Simulation summary

Crystal, Space group, System, experiment, Theory, Result
spinel-type AlFe₂O₄, -, -, a = 8.31 Å (powder XRD), DFT-PBEsol, lattice parameter a 8.259 Å
vysotskite (PdS), -, "P_S, 1 in 16", -, DFT-PBE, "lattice parameter a 6.501 Å; c-axis lattice parameter 6.722 Å; ⟨dNN⟩ (dopant site, 4-fold coordination) 2.323 Å; relative change in volume per atom 0.029 %"
monoclinic Sn₂TiZrS₈, P2, -, -, PBE+D3(BJ), lattice parameter a 5.741 Å; b 7.261 Å; c-axis lattice parameter 6.214 Å; ρ_calc 4.058 g/cc; mean nearest-neighbour distance 2.474 Å; conventional unit cell angle β 90.85 °
W3MoSSe7, P3m1, "Bi substituting for W (site 1 of 3), 11.1% Bi", -, rev-vdW-DF2, "lattice parameter a 3.358 Å; c-axis lattice parameter 25.76 Å; ⟨dNN⟩ (dopant site, 6-fold coordination) 2.784 Å; relative change in volume per atom 3.594 %"
Ti3S5Se, -, sheet, -, DFT-PBEsol, lattice parameter a 3.366 Å; b 17.54 Å; z_max − z_min of the atomic positions 3.029 Å
GaAlN2, Cm, "In substituting for Al (site 1 of 3), 1 in 9", -, DFT-PBEsol, "lattice parameter a 11.64 Å; b 3.171 Å; c-axis lattice parameter 7.514 Å; ⟨dNN⟩ (dopant site, 4-fold coordination) 2.107 Å; relative change in volume per atom 2.295 %"
tetragonal Al₂GaInN₄, I4̄, -, -, DFT-r2SCAN, lattice parameter a 4.567 Å; c-axis lattice parameter 9.040 Å
monoclinic TiZr₂HfSi₈, Cm, -, -, DFT-r2SCAN, lattice parameter a 14.48 Å; b 3.641 Å; c-axis lattice parameter 7.279 Å